CsCo₃O₆ in C2/m, no. 12 | HSE06 hybrid DFT | net magnetic moment μ: 0.20 μ_B/atom
ScCr₂Ga₄ in I4/mmm, no. 139, (101) surface plane, 11.8 Å film | GGA-PBEsol (remark: doubtful) | net magnetic moment μ: 0.00 μ_B/atom
CrPdAs in Pnma, (001) surface, 7.5 Å film | GGA-PBEsol | net magnetic moment μ: 1.03 μ_B/atom
Rh2CoRu5Ni4 in Cm | GGA-PBEsol (remark: doubtful: it relaxed to a cell whose proportions differ from the given one's by over 8%) | net magnetic moment μ: 0.19 μ_B/atom
FePt₈, (100) surface slab, about 8 Å thick ({110} on the underlying cubic axes) | GGA-PBEsol | net magnetic moment μ: 0.54 μ_B/atom
Nb2Mn3Ge in P63/mmc | DFT-LDA | net magnetic moment μ: 0.46 μ_B/atom
EuPd₃ in Pm3̄m, no. 221, (111) surface plane, 4.7 Å film | GGA-PBEsol | net magnetic moment μ: 1.60 μ_B/atom
NiSiO₃ (nickel metasilicate) in C2/c, no. 15, (001) surface plane, 4.9 Å film | BEEF-vdW | net magnetic moment μ: 0.40 μ_B/atom
Fe₂Ir in C2/m, no. 12, (110) surface plane, 10.5 Å film | r2SCAN meta-GGA | net magnetic moment μ: 2.33 μ_B/atom
MnCu3Te4 in P-43m | PBEsol+SOC | net magnetic moment μ: 0.28 μ_B/atom
V₃Fe₄Ga in Pmmm, no. 47 | DFT-LDA (remark: doubtful: the run may have ended in a false, metastable or unconverged electronic or spin state) | net magnetic moment μ: 0.00 μ_B/atom
WMn₂Si in Fm3̄m, no. 225, (110) surface plane, 4.1 Å film | HSE06 hybrid DFT | net magnetic moment μ: 1.41 μ_B/atom
MnAsS₄ in C2/m, no. 12, two-dimensional (2D) nanosheet, 2 layers | rVV10 | net magnetic moment μ: 0.35 μ_B/atom
MnFeS₂ in P4̄m2, no. 115, two-dimensional (2D) nanosheet, 1 layer | r²SCAN+SOC | net magnetic moment μ: 1.86 μ_B/atom
FeCo₈ in I4/mmm, no. 139, (100) surface plane, 3.7 Å film | GGA-PBEsol | net magnetic moment μ: 1.85 μ_B/atom
fct iron platinum | WC | net magnetic moment μ: 1.59 μ_B/atom [measured: net moment = 1.7 μB/atom]
Na₃VBr₆ in C2, no. 5 | HSE06 hybrid DFT | net magnetic moment μ: 0.20 μ_B/atom
CoPdNi₄ in P3m1, no. 156, (112̄0) surface plane, 6.3 Å film | AM05 | net magnetic moment μ: 0.81 μ_B/atom
WCo₂Ni in I4̄m2, no. 119, (100) surface plane, 3.5 Å film | optPBE-vdW | net magnetic moment μ: 0.68 μ_B/atom
IrCoCuAl in F4̄3m, no. 216, (110) surface plane, 6.2 Å film | HSE03 | net magnetic moment μ: 0.47 μ_B/atom
Fe₁₀CoPd in C2/m, no. 12 | PBEsol+SOC | net magnetic moment μ: 2.32 μ_B/atom
CsCo₂P₂ in I4/mmm, no. 139, (100) surface plane, 12.7 Å film | r2SCAN meta-GGA | net magnetic moment μ: 0.12 μ_B/atom
Ti₃RhCo₄Ir₄ in P2/m, no. 10 | HSE06 hybrid DFT (remark: doubtful: the cell isn't fully relaxed) | net magnetic moment μ: 0.70 μ_B/atom
V2MoO6 in P42/mnm, (100) surface, 9.3 Å film | HSE06 hybrid DFT | net magnetic moment μ: 0.33 μ_B/atom
Ba₃FeTaNbO₉ in P3m1, no. 156 | r2SCAN meta-GGA | net magnetic moment μ: 0.27 μ_B/atom
LiMnZrS₄ in Imma, no. 74 | HSE06 hybrid DFT | net magnetic moment μ: 0.57 μ_B/atom
MnFeAl in P4/nmm, no. 129, (100) surface plane, 7.0 Å film | r2SCAN meta-GGA | net magnetic moment μ: 2.06 μ_B/atom
Sr₂CuF₈ in C2/m, no. 12 | AM05+U | net magnetic moment μ: 0.09 μ_B/atom
Cs4RhO4 in I4/m | r²SCAN+D3(BJ) (remark: not the ground state) | net magnetic moment μ: 0.33 μ_B/atom
Fe₃PtNi₄ in Cmmm, no. 65 | WC | net magnetic moment μ: 1.45 μ_B/atom
Fe₄PdPt₄ in I4/mmm, no. 139 | GGA-PBEsol | net magnetic moment μ: 1.43 μ_B/atom
Nb₄Mn₅Al in P4/mmm, no. 123, (110) surface plane, 4.3 Å film | r2SCAN meta-GGA | net magnetic moment μ: 0.91 μ_B/atom